Crystal, Symmetry, System, Functional, Remark, Result, measured
Zn2CaSb2 (10-11), P-3m1, 10.4-Å-thick slab, SevenNet-l3i5 (machine-learned potential), -, surface energy per unit area 0.29 J m⁻², -
YSc4InN6, Cm, -, r²SCAN, -, unit cell dimension a 16.82 Å; lattice parameter b 3.257 Å; cell parameter along the c axis 5.638 Å, -
AlInP2, -, "film, in (11-20) orientation,, ~8 Å thick ({110} of the parent cubic lattice), outermost P replaced by N", HSE03, -, ionization potential 5.46 eV, -
α-GeTe (11-20), R3m, 12.7-Å-thick slab, SevenNet-0 (machine-learned potential), -, surface energy per unit area 0.28 J m⁻², -
Ge4Si (100), C2/m, "H-passivated thin film, t = 11.4 Å", SevenNet-l3i5 (machine-learned potential), doubtful: the cell's symmetry or starting geometry may have kept it from a lower structure, surface formation energy with respect to the bulk and H2 molecules 0.511 J m⁻², -
Si, P1, -, r²SCAN, -, unit cell dimension a 9.023 Å; lattice parameter b 9.008 Å; cell parameter along the c axis 9.968 Å, -
Ti3CN2, Cmmm, -, r²SCAN, -, N(E) within ~0.4 eV of E_F 0.341 states/eV per atom, -
chalcopyrite AgAlSe2, I-42d, "(110) surface, 4.3 Å film", GGA-PBEsol, -, electron affinity χ 3.62 eV, -
ZnMg3O4 (110), P4/mmm, 6.3-Å-thick slab, r²SCAN, -, electron affinity χ 2.00 eV, -
RbSn2AsBr2, P-6m2, "Se substituting for Br, 1 in 8", SCAN, doubtful: it includes the strain energy of another functional's geometry, ΔE_sub 0.98 eV, -
Ba2OS, R-3m, "neutral O vacancy (VO), 28-atom supercell, referenced to the pure elements", SevenNet-0 (machine-learned potential), -, ΔE_f 4.76 eV, -
CaRb2H4, -, "film, in (001) orientation,, t ≈ 15 Å, outermost H atoms replaced with Br", GGA-PBEsol, -, calculated direct band gap 3.681 eV, -
NaSbTe2, R-3m, "neutral Cu interstitial, 28-atom cell, from the pure elements", r²SCAN, -, ΔE_f 1.38 eV, -
Al4PSbAs2, I-4, -, GFN1-xTB (tight binding), -, bulk elastic modulus 70 GPa, -
Cd5S3Se2, R3m, "(11-20) surface, 8.5 Å film", Stillinger-Weber (force field), -, surface energy per unit area 0.85 J m⁻², -
beta-Sn3N4 (0001), -, 5.2-Å-thick slab, GGA-PBEsol, -, ionization potential 5.68 eV, Sn3N4 (Fd-3m): ionisation energy = 5.9 eV (film)
CdPbTe2 (11-20), R-3m, 6.6-Å-thick slab, PET-OMAD-S (machine-learned potential), -, surface energy per unit area 0.43 J m⁻², -
HPbOCl, C2/m, "sheet, 1 layer", PBE0@PBE, -, calculated direct band gap 5.110 eV, -
AlMn2B2 MAB phase (100), -, 5.7-Å-thick slab, GGA-PBEsol, -, N(E) within ~0.2 eV of E_F 0.548 states/eV per atom; near-E_F spin polarization -25.83 %; maximum spin magnetic moment on a single atom 2.141 μ_B, -
tetragonal TiH2 (101), -, 12.6-Å-thick slab, GGA-PBE, -, N(E) within ~0.2 eV of E_F 0.497 states/eV per atom, -
AlScIn2O4, P-3m1, "neutral antisite Al on the Sc sublattice (AlSc), 32-atom supercell, referenced to the pure elements", PW91, doubtful: it includes the strain energy of another functional's geometry, ΔE_f 1.21 eV, -
Cd2AsBr (11-20), P3m1, 8.3-Å-thick slab, GGA-PBEsol, -, surface energy per unit area 0.32 J m⁻², -
Co3Ag, I4/mmm, -, MACE-MPA-0 (machine-learned potential), -, E_form 0.36 eV per atom, -
SnMg2SiN4 (100), I-4, 4.7-Å-thick slab, r²SCAN+D3(BJ), -, electron affinity χ 3.33 eV, -